InBNP [No. 156]
functional: PBE+D3
remark: doubtful
shear modulus (Hill average): 76.94 GPa
Young's modulus (Hill average): 192.9 GPa
elastic constant C11: 240.3 GPa
elastic constant C12: 67.67 GPa
elastic constant C13: 52.58 GPa
elastic constant C33: 362.0 GPa

GaAlO3 [Cm]
functional: PBE0@PBE
calculated band gap: 5.8 eV
measured: GaAlO3 (alloy, R-3c): band gap 6.45 eV (film, XPS energy-loss onset)

HfSi5C4Ge2 [Pmm2], -0.8% biaxial strain in the (100) plane
functional: GGA-PBE
density of states within about 0.4 eV of the Fermi level: 0.181 states/eV per atom
energy relative to the unstrained cell: 1.795 meV/atom
mean in-plane stress, positive in tension: -2.336 GPa

Ru₆GeAs [No. 166]
functional: GGA-PBEsol
lattice constant a: 4.256 Å
lattice constant c: 21.16 Å
density: 11.31 g/cm³
mean distance to the nearest neighbour: 2.489 Å

Ca₂CdZnO₄ [No. 6]
functional: GGA-PBE
mean electron mass: 0.34 electron masses

Pd₆Ge₂Si [No. 174]
functional: r²SCAN
volume: 15 Å³ per atom

Re₂SSeTe₂ [No. 156], on the lattice of W2SSeTe2
functional: GGA-PBEsol
density of states within about 0.2 eV of the Fermi level: 0.941 states/eV per atom
largest spin moment on one atom: 0.000 μB

BaSr₂TiCrO₈ [No. 160]
functional: revPBE
remark: doubtful: it includes the strain energy of another functional's geometry
energy of formation: -2.5 eV per atom

GaInAl2O6 [P-3m1]
functional: GGA-PBEsol
remark: without LO-TO splitting
top optical phonon: 744 cm⁻¹

MgZnTe₂ [No. 160]
functional: HSE06@PBE
calculated smallest direct gap: 2.186 eV

MoCrS₄ [No. 187]
functional: r²SCAN+rVV10
remark: doubtful: the gap is so narrow that the bands may be inverted
mean electron mass: 1.16 electron masses

PtPdSe2S2, sheet
functional: GGA-PBEsol
electron affinity: 4.4 eV